First-principles data

- SnSiO4 (P321, trigonal), using the GeSiO4 cell parameters: r2SCAN calculated smallest valence-to-conduction band gap at the same k-point 2.950 eV
- WV3P4 (tungsten vanadium phosphide) (P-3m1, trigonal): PBEsol mean density of states in a window of roughly ±0.2 eV centred on E_F 0.445 states/eV per atom
- CaPbZrTiO6 (Pm): MACE-MPA-0+D3(BJ) (machine-learned potential) V/N 13.9 Å^3/atom
- Pb2ZrNbO6 (lead zirconium niobium oxide) (P4/mmm, tetragonal), ε_biax = +2% in the (001) plane: r2SCAN (remark: doubtful) strain energy E_s 11.49 meV per atom
- Sn4S5Se3 (R3m), -1.5% uniaxial strain along [1-100]: HSE06@PBE calculated E_g 1.25 eV [measured: unstrained SnS1.25Se0.75 (alloy, P-3m1): optical gap 1.71 eV (300 K, piezoreflectance)]
- Ca3MnO4 (calcium manganese oxide) (C2/m, monoclinic), ε_biax = +1% in the (010) plane: PBEsol net magnetization 0.62 Bohr magnetons per atom
- TlInAsBr (Fmmm, orthorhombic), ε_biax = +2% in the (100) plane: rVV10 (remark: doubtful: it includes the strain energy of another functional's geometry) strain energy E_s -7.314 meV per atom
- Al2PAs (R3m, rhombohedral): PBE static relative permittivity 11.0